Crystal & Space group & System & Method & Remark & Result & measured \\
\hline
BaPb3Ga4O10 & P1 & - & PBEsol & doubtful & hole conductivity effective mass (directional harmonic mean) 2.429 mₑ & - \\
AlInSe$_{4}$Sr & No. 125 & - & r2SCAN & - & hole conductivity effective mass (directional harmonic mean) 0.849 mₑ; highest Gamma-point phonon wavenumber of the calculated cell 382.6 cm⁻¹ & - \\
PbS$_{4}$Zn$_{3}$ & No. 215 & - & r2SCAN & - & hole conductivity effective mass (directional harmonic mean) 0.874 mₑ & - \\
KAg2YCl6 & R-3 & - & PBEsol & doubtful & hole conductivity effective mass (directional harmonic mean) 3.433 mₑ & - \\
C$_{4}$Hg$_{4}$N$_{7}$P & No. 1 & - & rVV10 & - & hole conductivity effective mass (directional harmonic mean) 1.034 mₑ; G$_{Hill}$ 9.61 GPa; polycrystalline Young's modulus (Hill) 25.80 GPa; highest Gamma-point phonon wavenumber of the calculated cell 2086 cm⁻¹; Poisson's ratio from the Hill-averaged bulk and shear moduli 0.343 & - \\
BaSi4O9 & C2 & - & r2SCAN & doubtful & hole conductivity effective mass (directional harmonic mean) 2.100 mₑ & - \\
O$_{6}$PbSrTe & No. 149 & - & PBEsol & - & hole conductivity effective mass (directional harmonic mean) 4.253 mₑ; G$_{Hill}$ 38.64 GPa; polycrystalline Young's modulus (Hill) 100.8 GPa; elastic stiffness coefficient c$_{11}$ 186.6 GPa; elastic stiffness coefficient c$_{12}$ 99.69 GPa & - \\
AsRbSn & No. 160 & - & r2SCAN & - & hole conductivity effective mass (directional harmonic mean) 0.308 mₑ & - \\
wolframite-type GaO$_{4}$Ta & - & - & PBEsol & doubtful & hole conductivity effective mass (directional harmonic mean) 2.074 mₑ & - \\
ordered Al$_{0.5}$In$_{0.5}$Se$_{2}$ & No. 12 & - & r2SCAN+D3(BJ) & - & hole conductivity effective mass (directional harmonic mean) 0.600 mₑ; highest Gamma-point phonon wavenumber of the calculated cell 337.9 cm⁻¹ & - \\
Cr$_{2}$MnS$_{4}$ & No. 2 & - & r2SCAN & doubtful & hole conductivity effective mass (directional harmonic mean) 1.131 mₑ; G$_{Hill}$ 44.08 GPa; polycrystalline Young's modulus (Hill) 110.1 GPa; highest Gamma-point phonon wavenumber of the calculated cell 366.1 cm⁻¹; highest spin magnetic moment among all atomic sites 4.333 Bohr magnetons; Poisson's ratio from the Hill-averaged bulk and shear moduli 0.248 & Cr2MnS4 (Fd-3m): ordered moment 4.7 μB (for Mn, at 4.2 K, by neutron diffraction) \\
FrCdICl$_{2}$ & P4/mmm, No. 123 & - & optPBE-vdW & - & hole conductivity effective mass (directional harmonic mean) 0.781 mₑ; G$_{Hill}$ 12.74 GPa; polycrystalline Young's modulus (Hill) 33.01 GPa; highest Gamma-point phonon wavenumber of the calculated cell 168.8 cm⁻¹; Poisson's ratio from the Hill-averaged bulk and shear moduli 0.296; longitudinal sound velocity v$_{l}$ (polycrystalline) 2.950 km s⁻¹ & - \\
Bi$_{2}$Ca$_{2}$O$_{7}$ & No. 2 & - & PBEsol & doubtful & hole conductivity effective mass (directional harmonic mean) 3.180 mₑ & - \\
BrI$_{2}$KSn & No. 11 & - & r2SCAN+rVV10 & - & hole conductivity effective mass (directional harmonic mean) 0.898 mₑ; G$_{Hill}$ 8.83 GPa; polycrystalline Young's modulus (Hill) 22.34 GPa; Poisson's ratio from the Hill-averaged bulk and shear moduli 0.265 & - \\
Cs2CaSe2 & Ibam & - & r2SCAN & - & hole conductivity effective mass (directional harmonic mean) 1.223 mₑ & - \\
CuInSTe & No. 24 & - & r2SCAN & doubtful: the gap is so narrow that the bands may be inverted & hole conductivity effective mass (directional harmonic mean) 0.127 mₑ & - \\
LiZn2ScSe4 & I-42m & - & vdW-DF2 & - & hole conductivity effective mass (directional harmonic mean) 1.154 mₑ & - \\
O$_{6}$Ta$_{2}$Zn & No. 12 & - & PBEsol & doubtful & hole conductivity effective mass (directional harmonic mean) 1.872 mₑ & - \\
CdS$_{3}$Zn$_{2}$ & No. 119 & +2.25% biaxial strain in the (001) plane & PBEsol & - & hole conductivity effective mass (directional harmonic mean) 0.342 mₑ; elastic strain energy 4.524 meV per atom; mean biaxial stress (tension positive) 1.582 GPa & - \\
Li$_{2}$TlAsBr$_{6}$ & R-3, No. 148 & - & r2SCAN+SOC & - & hole conductivity effective mass (directional harmonic mean) 0.585 mₑ & - \\
ordered AgInTe$_{0.5}$Se$_{1.5}$ & No. 5 & - & r2SCAN+D3(BJ) & - & hole conductivity effective mass (directional harmonic mean) 0.161 mₑ; mixing energy relative to AgInTe$_{2}$ and AgInSe$_{2}$ in the I$\bar{4}$2d structure 6.388 meV per atom & - \\
NaTlIn2Cl4 & P2/m & - & r2SCAN+rVV10 & - & hole conductivity effective mass (directional harmonic mean) 0.363 mₑ & - \\
CsNaI2 & P4/nmm & - & r2SCAN+D4 & - & hole conductivity effective mass (directional harmonic mean) 0.934 mₑ & - \\
Br$_{4}$LiSc & No. 10 & - & TASK & doubtful & hole conductivity effective mass (directional harmonic mean) 1.544 mₑ & - \\